Simulation summary

NpCuTe2 (space group P21/c) / DFT (LDA) / magnetic moment: 1.00 Bohr magnetons per atom
ordered PuSe0.25S0.75 (space group Pm-3m), +2.4% biaxial strain in the (001) plane, other dimensions held / DFT-PBEsol / magnetic moment: 2.84 Bohr magnetons per atom
VMo3S7Se (space group P3m1), on the lattice of TaMo3S7Se / SOGGA / magnetic moment: 0.06 Bohr magnetons per atom
Co4Pd3 (space group R-3m) / DFT-r2SCAN / magnetic moment: 1.24 Bohr magnetons per atom
FeIr3 (space group Pm-3m), -1.6% uniaxial strain along [001] / DFT-r2SCAN / magnetic moment: 0.00 Bohr magnetons per atom
Sr2CoOsO6 (space group I4/m) / BEEF-vdW / magnetic moment: 0.46 Bohr magnetons per atom
CmO2 (space group Fm-3m), -1.5% biaxial strain in the (111) plane / EV93 / magnetic moment: 2.00 Bohr magnetons per atom
HfFeBC (space group P4/nmm), +4.5% biaxial strain in the (001) plane, other dimensions held / DFT-r2SCAN (remark: not the ground state) / magnetic moment: 0.46 Bohr magnetons per atom
Mo3Fe2 (space group P4/mmm) / DFT-r2SCAN / magnetic moment: 0.89 Bohr magnetons per atom
Co3AgNi4 (space group P4/mmm), on the lattice of Co3CuNi4 / DFT-r2SCAN / magnetic moment: 1.00 Bohr magnetons per atom
CoPd5 (space group R32), -1% biaxial strain in the (0001) plane / DFT-r2SCAN / magnetic moment: 0.63 Bohr magnetons per atom
MnRhCl6 (space group C2), spins up-up-down / rev-vdW-DF2 / magnetic moment: 0.17 Bohr magnetons per atom
ilmenite-type NiTiO3, +1% uniaxial strain along [0001] / DFT-HSE06 / magnetic moment: 0.40 Bohr magnetons per atom [lab value: unstrained NiTiO3 (R-3): saturation moment per atom 0.446 μB (in a saturating field, 1.5 K, pulsed-field magnetisation)]
TmZnSn (space group P63/mmc) / DFT-HSE06 (remark: doubtful: the cells may be in different spin or electronic states, so their differences needn't come from the stated change) / magnetic moment: 0.34 Bohr magnetons per atom
TiRuO4 (space group C2/m) / DFT-r2SCAN / magnetic moment: 0.33 Bohr magnetons per atom
Co3Ge2S2 (space group R-3m) / DFT-r2SCAN / magnetic moment: 0.14 Bohr magnetons per atom
Ni (space group R-3m) / DFT-HSE06 / magnetic moment: 0.83 Bohr magnetons per atom [lab value: Ni (Fm-3m): saturation moment per atom 0.606 μB (at absolute zero)]
FeAlSn (space group I4mm), +1.5% biaxial strain in the (001) plane / vdW-DF-cx / magnetic moment: 0.33 Bohr magnetons per atom
Tl2LiTiCl6 (space group P-3m1), on the lattice of K2LiTiCl6 / DFT-r2SCAN / magnetic moment: 0.10 Bohr magnetons per atom
MnCo4MgAl2 (space group Pmmm) / DFT-PBEsol / magnetic moment: 0.44 Bohr magnetons per atom
HfFe4Zr (space group F-43m), +2% uniaxial strain along [001] / GAM / magnetic moment: 1.22 Bohr magnetons per atom
BaNi4O8 (space group R-3m) / DFT-HSE06 / magnetic moment: 0.15 Bohr magnetons per atom
Ti6Co5Ir (space group Immm) / DFT-PBEsol / magnetic moment: 0.40 Bohr magnetons per atom
HfTi2Cr2N5 (space group R3m), on the lattice of HfTi2Mo2N5 / DFT-r2SCAN (remark: doubtful) / magnetic moment: 0.46 Bohr magnetons per atom